crystal  symmetry  case  method  remark  result  lab value
wurtzite CdS  P63mc  +2% biaxial strain in the (0001) plane  PBE  -  calculated band gap 1.02 eV  unstrained CdS (wurtzite, P63mc): band gap = 2.5 eV (bulk)
Cs2SnGeBr6  P4/mmm  -  PET-MAD-S 1.6 (machine-learned potential)  -  compression modulus 22 GPa  -
β-silver mercury iodide  -  -1.2% biaxial strain parallel to (001)  PBEsol  -  lowest zone-centre optic mode frequency (negative when imaginary) 28.22 cm-1  -
GeNi4Si3  Pm, no. 6  -  GFN1-xTB (tight binding)  doubtful: it relaxed to a cell whose proportions differ from the given one's by over 8%  volume per atom 13.8 Å³ per atom  -
InAlNSb  Pmm2  -  RPBE  -  volume per atom 22.0 Å³ per atom  -
N2TiVW2  C222_1, no. 20  -1% biaxial strain parallel to (001)  PBE  -  calculated band gap 0.00 eV  -
zinc oxide (ZnO)  -  -3% biaxial strain parallel to (0001)  WC  without LO-TO splitting  highest-frequency Γ mode without LO–TO splitting 577 cm-1  ZnO (P63mc): highest zone-centre phonon = 552 cm⁻¹ (the silent B1 mode, at 10 K, by inelastic neutron scattering, on a single crystal)
A15 V3Pd  Pm-3n  -  PBE  -  E_f -0.14 eV per atom  -
AlGaN2  P3m1, no. 156  -1% biaxial strain parallel to (0001)  PET-OMat-S (machine-learned potential)  -  elastic strain energy 2.972 meV/atom; avg. in-plane stress (+ = tension) -4.415 GPa  -
Mn2PdPt  F-43m, no. 216  -  PBEsol  not the ground state  electronic density of states near the Fermi level (within about 0.2 eV) 1.171 states/eV per atom; mean carrier speed at the Fermi energy 2.912 10⁵ m/s; electron spin polarization in an energy window around EF -11.77 %; maximum local spin moment 3.480 μ_B  Mn2PdPt (L1_0 (CuAu-I type), Pt/Pd disordered, P4/mmm): ordered moment = 4.093 μB (for Mn, 296 K, neutron powder diffraction)
InAlB2Sb4  Cm  -2% biaxial strain in the (001) plane  PBEsol  -  unit-cell parameter a 13.73 Å; lattice constant b 3.955 Å; c-axis lattice parameter 7.133 Å; crystal density 5.640 g/cm³; mean nearest-neighbor separation 2.382 Å; minimum first-shell coordination distance d_min of Sb 2.250 Å  -
alpha-cristobalite-like carbon dioxide  -  -  LDA  -  directional harmonic mean hole mass ⟨1/mh*⟩⁻¹ 1.402 m_e  -
MgGeZn2O4  P3m1  -  r2SCAN  doubtful: it includes the strain energy of another functional's geometry  E_f -1.68 eV per atom  -
pyrochlore ytterbium titanate  -  -  PBEsol  without LO-TO splitting  highest-frequency Γ mode without LO–TO splitting 791 cm-1  -
Ge2O8SiZr  C2/m, no. 12  -  HSE06@PBE  -  calculated min. direct gap 4.137 eV  -
Y2Si2O7  P21/m  -2% uniaxial strain along [100]  PET-OMat-S (machine-learned potential)  -  volume per atom 13.1 Å³ per atom  unstrained Y2Si2O7 (P21/m): volume = 12.79 Å³/atom (diffraction)
CoFeNi2  Pmma, no. 51  -  revPBE  -  E_f -0.07 eV per atom  -
1T-tin diselenide  P-3m1, no. 164  -  PET-OMAD-S+D3(BJ) (machine-learned potential)  -  compression modulus 50 GPa  -
beta-Sn3N4  P63/m  -  PET-OMAD-S+D3(BJ) (machine-learned potential)  without LO-TO splitting  highest-frequency Γ mode without LO–TO splitting 772 cm-1  -
CGe3O8  C2, no. 5  -  PBEsol  -  crystal density 4.034 g/cm³; mean nearest-neighbor separation 1.605 Å; unit-cell parameter a 6.548 Å; lattice constant b 6.530 Å; c-axis lattice parameter 6.891 Å; conventional-cell β 90.68 deg  -
MgO6Zn5  Cm, no. 8  -1.6% biaxial strain parallel to (001)  PBE  -  volume per atom 12.2 Å³ per atom  -
Zn2STe  R3m  -  PBEsol  doubtful: the gap is so narrow that the bands may be inverted  directional harmonic mean hole mass ⟨1/mh*⟩⁻¹ 0.187 m_e  -
Sc3InAl3N7  I4mm  -  PBEsol  -  lowest zone-centre optic mode frequency (negative when imaginary) 75.50 cm-1  -
In2S3Sb2Te3  Cm, no. 8  -  LDA  -  calculated band gap 0.00 eV  -
K2NbO6Ta  P4/mmm, no. 123  -  r2SCAN  -  calculated band gap 2.00 eV  KTa0.5Nb0.5O3 (alloy): band gap = 3.6 eV
BrK2Na2P  P4mm, no. 99  -  PBE  without LO-TO splitting  highest-frequency Γ mode without LO–TO splitting 239 cm-1  -
Ni3Te8V  -  ultrathin sheet, both in-plane lattice constants changed by +1.5%  r2SCAN  -  calculated band gap 0.00 eV  -
Ga3InN3Sb  Pmm2, no. 25  +1.6% [100] uniaxial strain, lateral dimensions fixed  MACE-MPA-0 (machine-learned potential)  -  elastic strain energy 1.995 meV/atom; longitudinal stress in uniaxial tension (+) or compression (−) 2.432 GPa  -
Nb2CoCu  P4/mmm  -  PBE  -  net magnetization 0.43 Bohr magnetons per atom  -
aluminum niobate (AlNbO4)  Cmmm, no. 65  +3% [001] uniaxial strain, lateral dimensions fixed  PBE  -  elastic strain energy 13.46 meV/atom; longitudinal stress in uniaxial tension (+) or compression (−) 13.52 GPa  -
O6Pb2SnZr  Pmm2, no. 25  -  vdW-DF-cx  -  calculated min. direct gap 2.057 eV  -
indium monotelluride (InTe)  Fm-3m, no. 225  -0.5% biaxial strain parallel to (001)  LDA  without LO-TO splitting  highest-frequency Γ mode without LO–TO splitting 98 cm-1  -